formula & space group & system & functional & remark & result & expt. \\
\hline
LiNbO3-type zinc metagermanate & R3c, rhombohedral & - & PBE0 & - & calculated widest gap near the Fermi level 4.332 eV; calculated gap between filled and empty levels 4.332 eV & - \\
Cu4 Ga1 Sn3 Sr2 & P-4m2, tetragonal & - & rev-vdW-DF2 & - & density of states within about 0.4 eV of the Fermi level 0.424 states/eV per atom & - \\
Hg3 S1 Se2 & Cc, monoclinic & - & PET-OMAD-S (machine-learned potential) & - & formation energy -0.19 eV/atom & - \\
o-MAX TiMo2AlC2 & - & rhenium substituting for molybdenum (ReMo), sublattice concentration 1/16 & DFT-PBEsol & - & substitution energy 0.46 eV & - \\
In2 S2 Se3 & Cm, monoclinic & - & r2SCAN+D3(BJ) & - & density 4.870 g/cm³; mean distance to the nearest neighbour 2.542 Å; lattice constant a 12.53 Å; lattice constant b 3.826 Å; lattice constant c 9.081 Å; β of the conventional cell 123.8 ° & - \\
Cr1 Li1 O4 Rb1 & P31c, trigonal & chlorine substituting for oxygen (ClO) (5-fold site), sublattice concentration 1/24 & DFT-HSE06 & doubtful: the cell's symmetry or starting geometry may have kept it from a lower structure & calculated gap between filled and empty levels 2.471 eV & - \\
SnS (tin(II) sulfide) & Cmc21, orthorhombic & - & r2SCAN+rVV10 & - & volume 24.7 Å³/atom & SnS (Pnma): volume 24.19 Å³/atom (diffraction) \\
Ca2 Mg5 Y1 & I4/mmm, tetragonal & - & DFT-PBEsol & - & formation energy -0.07 eV/atom & - \\
Fe2 Ni1 Se4 & - & (001) slab, about 10 Å thick, with sulfur in place of the outermost selenium & DFT-r2SCAN & doubtful & density of states within about 0.2 eV of the Fermi level 0.633 states/eV per atom; spin polarisation near the Fermi level -13.34 %; largest spin moment on one atom 2.761 μB & - \\
In4 S1 Se2 Te1 & Pm, monoclinic & neutral indium antisite on the tellurium site (InTe) (site 1 of 2), 32-atom supercell, referenced to the pure elements & DFT (LDA) & doubtful: it includes the strain energy of another functional's geometry & formation energy 1.89 eV & - \\
Fe4 Ga3 V1 & I4/mmm, tetragonal & zinc substituting for gallium (Zn_Ga) (site 2 of 2), sublattice concentration 1/15 & DFT-PBEsol & - & lattice constant a 4.013 Å; lattice constant c 11.34 Å; mean distance from the doped site to its 8 nearest neighbours 2.468 Å; change in volume per atom 0.015 % & - \\
Hg1 Mg2 S4 Zn1 & I-42m, tetragonal & - & PET-OMat-S+D3(BJ) (machine-learned potential) & - & volume 22.3 Å³/atom & - \\
Ir3 Mg2 Zn6 & C2/m, monoclinic & (001) face, 9.5 Å thin film & DFT-r2SCAN & - & surface energy 1.49 J/m2 & - \\
Mo6 Nb1 W1 & P4/mmm, tetragonal & neutral molybdenum antisite on the niobium site (MoNb), supercell of 32 atoms & HSEsol & - & density of states within about 0.4 eV of the Fermi level 0.396 states/eV per atom & - \\
Mg1 Pt2 Y1 & - & (110) slab, about 7 Å thick, with cadmium in place of the outermost magnesium & DFT-PBEsol & - & mean distance to the nearest neighbour 2.787 Å; height between the outermost atoms 5.036 Å; distance from a replaced site to the nearest atom of the rest of the film 2.827 Å & - \\
GaS (gallium monosulfide) & R-3m, rhombohedral & aluminum substituting for gallium (AlGa), 7.14% Al doping & DSH & - & calculated widest gap near the Fermi level 2.936 eV; calculated gap between filled and empty levels 2.936 eV & GaS (3-layer polytype, R-3m): band gap 2.55 eV (film, room-temperature photoluminescence) \\